Calculated properties

B6 N1 P5 (P-62m, no. 189) / r2SCAN / effective mass of electrons: 0.21 m₀
Bi1 In1 O8 V2 (I-4m2, no. 119) / mBEEF / enthalpy of formation: -2.1 eV per atom
C2 In1 Sc4 Sn1 (P-6m2, no. 187) / PBEsol / mean density of states in a window of roughly ±0.2 eV centred on EF: 0.483 states/eV per atom / Hill-averaged shear modulus GH: 61.05 GPa / VRH Young's modulus: 150.9 GPa / single-crystal elastic constant C11: 190.3 GPa / single-crystal elastic constant C12: 63.49 GPa / single-crystal elastic constant C13: 41.62 GPa
A15 Ta₃Au, -1% biaxial strain in the (001) plane / EAM (force field) / strain energy: 3.703 meV/atom / ⟨σ∥⟩ (tension positive): -3.161 GPa
Au2 Ba1 Sn2 (I4/mmm, no. 139) / PET-OMAD-S (machine-learned potential) / cell volume per atom: 26 Å³/atom [observed: Au2 Ba1 Sn2 (P4/nmm): volume 25.76 Å³/atom (273 K, diffraction)]
Lu1 Nb1 O4 (Pban, no. 50) / TPSS (remark: doubtful) / effective mass of electrons: 1.46 m₀
half-Heusler ZrPtSn, +1.5% uniaxial strain along [001] / WC / theoretical VBM–CBM gap: 0.9 eV
As1 Ba1 O6 Sr1 Y1 (F-43m, no. 216) / r2SCAN / static k value: 24